According to mBEEF, the point defect Ru_Co⁰ in CoGaRuSi [F-43m, cubic] (32 atoms per supercell) has an electronic density of states near the Fermi level (within about 0.4 eV) of 0.314 states/eV per atom.
According to PBEsol, the point defect V_B⁰ in B₃Ni₇ [P6₃mc, hexagonal] (40 atoms per supercell) has an electronic density of states near the Fermi level (within about 0.4 eV) of 0.715 states/eV per atom.
At the HSE06 level, the point defect Ca_Mg (next to 12 Mg) in AuMg₇ [Fm-3m, cubic] (1 in every 56 substituted) (remark: doubtful) shows an electronic density of states near the Fermi level (within about 0.4 eV) of 0.432 states/eV per atom.
According to r2SCAN, the point defect Ga_Pt (8-fold site) in Ca₂PPd₂Pt₆ [Cm, monoclinic] (1 in every 18 substituted) has an electronic density of states near the Fermi level (within about 0.4 eV) of 0.422 states/eV per atom.
According to HSE06, the point defect Ag_Cu in CuRh₃ [I4/mmm, tetragonal] (x_Ag = 25%) has an electronic density of states near the Fermi level (within about 0.4 eV) of 0.936 states/eV per atom.
According to GAM, CGeHfZr [P-6m2, hexagonal] has an electronic density of states near the Fermi level (within about 0.4 eV) of 0.324 states/eV per atom.
At the PBEsol level, the point defect Ti_Sc in LaMgPd₄Sc₂ [R-3m, rhombohedral] (1 in every 8 substituted) shows an electronic density of states near the Fermi level (within about 0.4 eV) of 0.673 states/eV per atom.
At the PBEsol level, the point defect V_La⁰ (next to 2 P, 1 Sn and 3 Te) in La₄PSnTe₂ [P2/m, monoclinic] (32 atoms per supercell) shows an electronic density of states near the Fermi level (within about 0.4 eV) of 0.344 states/eV per atom.
At the GAM level, Co [Fm-3m] shows an electronic density of states near the Fermi level (within about 0.4 eV) of 1.143 states/eV per atom, an electron spin polarization in an energy window around E_F of -78.24 % and a highest spin magnetic moment among all atomic sites of 1.830 μB. In the lab, Co (cubic close-packed (fcc), nanocrystalline, Fm-3m) shows an ordered moment of 1.8 μB (film, 21.6 nm, for Co, 300 K, SQUID magnetometry).
At the HSE06 level, the point defect V_La⁰ (site 2 of 4) in AlLa₉Sn₂ [P4/mmm, tetragonal] (24 atoms per supercell) shows an electronic density of states near the Fermi level (within about 0.4 eV) of 0.963 states/eV per atom.
According to r2SCAN, the point defect V_W⁰ (site 2 of 3) in Nb₄TaW₅ [P4/mmm, tetragonal] (40 atoms per supercell) has an electronic density of states near the Fermi level (within about 0.4 eV) of 0.752 states/eV per atom.
At the r2SCAN level, the point defect Nb_Sc in CuInSc [P6₃/mmc, hexagonal] (1 in every 12 substituted) shows an electronic density of states near the Fermi level (within about 0.4 eV) of 0.577 states/eV per atom.
According to r2SCAN, LaPd₇ [Fm-3m, cubic] has an electronic density of states near the Fermi level (within about 0.4 eV) of 1.014 states/eV per atom.
At the HSE06 level, the point defect Ta_Ti in Al₂CuTi [Cm, monoclinic] (1 in every 9 substituted) shows an electronic density of states near the Fermi level (within about 0.4 eV) of 0.478 states/eV per atom.
According to PBEsol, the point defect Be_Sn in diamond cubic tin (1 in every 32 substituted) has an electronic density of states near the Fermi level (within about 0.4 eV) of 0.279 states/eV per atom.
At the r2SCAN+rVV10 level, a neutral Rh vacancy in Ru3Rh2CoAl6 [Immm] (24-atom cell) shows an electronic density of states near the Fermi level (within about 0.4 eV) of 0.346 states/eV per atom.
At the GFN1-xTB (tight binding) level, the point defect Ca_Ti in 1T-titanium diselenide (1 in every 9 substituted) (remark: doubtful: it relaxed to a cell whose proportions differ from the given one's by over 8%) shows an electronic density of states near the Fermi level (within about 0.4 eV) of 1.127 states/eV per atom.
According to r2SCAN, the point defect Ti_Si⁰ (next to 2 Ir and 7 Ti) in Ir₂Si₃Ti₃ [Cmcm, orthorhombic] (48 atoms per supercell) has an electronic density of states near the Fermi level (within about 0.4 eV) of 0.610 states/eV per atom.
According to OFR2, the point defect Al_Ta in α-tantalum hemicarbide (1 in every 18 substituted) has an electronic density of states near the Fermi level (within about 0.4 eV) of 0.300 states/eV per atom.
At the TPSS level, Ca5Mg [P-62m] shows an electronic density of states near the Fermi level (within about 0.4 eV) of 1.156 states/eV per atom.
At the SCAN level, the point defect V_Pt⁰ (site 3 of 4) in GePt₉Ti₂ [P4/mmm, tetragonal] (24 atoms per supercell) (remark: doubtful: the average over energy may be far from the value at the Fermi level itself, and can even change the other way) shows an electronic density of states near the Fermi level (within about 0.4 eV) of 0.450 states/eV per atom.
According to PBEsol, the point defect Zr_Ti (8-fold site) in OSi₃Ti₅ [P6₃/mcm, hexagonal] (x_Zr = 10%) has an electronic density of states near the Fermi level (within about 0.4 eV) of 0.556 states/eV per atom.
At the N12 level, CrRh₂Sn [P4/mmm, tetragonal] shows an electronic density of states near the Fermi level (within about 0.4 eV) of 0.781 states/eV per atom, an electron spin polarization in an energy window around E_F of 52.64 % and a highest spin magnetic moment among all atomic sites of 3.003 μB.
According to MS-B86bl, D019 InTi₃ (remark: doubtful: the average over energy may be far from the value at the Fermi level itself, and can even change the other way) has an electronic density of states near the Fermi level (within about 0.4 eV) of 1.187 states/eV per atom.